First-principles data

compound & space group & case & theory & result & expt. \\
\hline
tetragonal V2ZnO4 & - & +1.2% uniaxial strain along [110] & DFT-PBE & average volume per atom 11 Å3/atom & unstrained V2ZnO4 (Fd-3m): volume = 10.62 Å³/atom (diffraction) \\
tetragonal Co2LaAs2 & I4/mmm & +3% biaxial strain in the (001) plane & MS2 & density of states at the Fermi energy 0.392 states/eV per atom; spin polarization near the Fermi level -2.18 %; largest on-site spin moment 0.989 μB & - \\
orthorhombic Ti2LaKO6 & Amm2 & - & LAK & computed minimum vertical band gap 2.760 eV & - \\
LuTiO3Cl & C2/m & -0.8% biaxial strain in the (010) plane & DFT-PBE & elastic strain energy 1.081 meV atom⁻¹; average in-plane stress (tensile positive) -1.284 GPa & - \\